First-principles data

* TiZrBa2O6 (space group Pmm2, orthorhombic), indium on the titanium site, 1 out of 4: r²SCAN computed widest gap near the Fermi level 3.148 eV, computed gap between filled and empty levels 0.000 eV [experimental value: undoped TiZrBa2O6 (alloy, Pm-3m): band gap = 3.3 eV (diffuse reflectance)]
* K2Sb2Al2O7 (space group P-3m1, trigonal), silicon on the antimony site, 1 out of 4: r2SCANh computed widest gap near the Fermi level 2.787 eV, computed gap between filled and empty levels 2.787 eV, net spin moment of the cell 1 μB, largest spin moment on one atom 0.238 μB
* Al2O3 (space group R3m, rhombohedral), phosphorus on the oxygen site (site 2 of 3), 1 out of 21: HSE06@PBE computed widest gap near the Fermi level 1.701 eV, computed gap between filled and empty levels 1.460 eV, net spin moment of the cell 1 μB, largest spin moment on one atom 0.250 μB [experimental value: undoped Al2O3 (phase not stated): band gap = 8.8 eV]
* Zn3Hg3Se3Te2S (space group P31m, trigonal), boron on the zinc site, 1 out of 9: r²SCAN computed widest gap near the Fermi level 0.282 eV, computed gap between filled and empty levels 0.000 eV